Calculated properties

## Ir3Rh3Sn2 (R-3m), 1 + 1 superlattice
GGA-PBEsol results
E_f: -0.1 eV atom⁻¹

## Ni₂Mn₂Pt (P4/m), m/n superlattice, m = 1, n = 1
PET-OMat-S (machine-learned potential) results
Voigt–Reuss–Hill shear modulus: 67.98 GPa
isotropic Young's modulus in the Voigt–Reuss–Hill (VRH) scheme: 177.4 GPa
Poisson's ratio (Voigt–Reuss–Hill average): 0.305
polycrystalline longitudinal sound velocity: 4.724 km/s
vt (polycrystal): 2.504 km/s
θD^el: 354.9 K

## Ni₃Mo (Pm3̄m)
rev-vdW-DF2 results
density of states N(E) averaged over approximately EF ± 0.4 eV: 1.430 states/eV per atom
degree of spin polarisation around EF: 23.73 %
largest atomic spin magnetic moment: 0.898 Bohr magnetons

## PtPdTm₂Sb₂ (P4̄m2), m/n superlattice, m = 1, n = 1
HSE06 hybrid DFT results
net magnetic moment μ: 0.7 μ_B/atom

## FeLaGe (P4/nmm)
r2SCAN meta-GGA results
density of states N(E) averaged over approximately EF ± 0.4 eV: 0.831 states/eV per atom
Voigt–Reuss–Hill shear modulus: 35.16 GPa
isotropic Young's modulus in the Voigt–Reuss–Hill (VRH) scheme: 89.21 GPa
elastic modulus C11: 158.6 GPa
elastic modulus C12: 62.50 GPa
elastic modulus C13: 35.35 GPa

## Co₂FeSi (Fm3̄m)
MACE-MPA-0 (machine-learned potential) results
average volume per atom: 11 Å^3/atom

## FeCo2Al (Fm-3m)
TASK results
net magnetic moment μ: 1.3 μ_B/atom
experimental value: saturation moment per atom 1.317 μB

## TiHfGe (P4/nbm), m/n superlattice, m = 2, n = 2
PET-OMat-S (machine-learned potential) results
bulk modulus: 127 GPa

## Al₄IrCu (P4/mmm), m/n superlattice, m = 1, n = 1
PET-OMAD-S (machine-learned potential) results
average volume per atom: 16 Å^3/atom

## Ni₈WV (Pmmn), m/n superlattice, m = 2, n = 2
GGA-PBEsol results
E_f: -0.1 eV atom⁻¹

## NiPt₂Hf₃ (P2₁/m)
SevenNet-l3i5 (machine-learned potential) results
bulk modulus: 150 GPa

## HgAgHf₄N₂ (P6̄m2), m/n superlattice, m = 1, n = 1
HSE12+SOC results
density of states N(E) averaged over approximately EF ± 0.4 eV: 0.269 states/eV per atom

## InPt₅ (Cmmm)
MS-PBEl results
remark: doubtful: it includes the strain energy of another functional's geometry
E_f: -0.2 eV atom⁻¹

## Ti₂LiNaS₄ (P2₁/m), m/n superlattice, m = 2, n = 2
r2SCAN meta-GGA results
E_f: -1.6 eV atom⁻¹

## B2 HgNd
LDA+U results
remark: doubtful: the run may have ended in a false, metastable or unconverged electronic or spin state
average volume per atom: 28 Å^3/atom
experimental value: volume 26.98 Å³/atom (diffraction)

## TiGeO₄ (P2₁), m/n superlattice, m = 2, n = 2
r2SCAN meta-GGA results
remark: doubtful
length of lattice vector a: 5.585 angstrom
lattice parameter c: 7.416 angstrom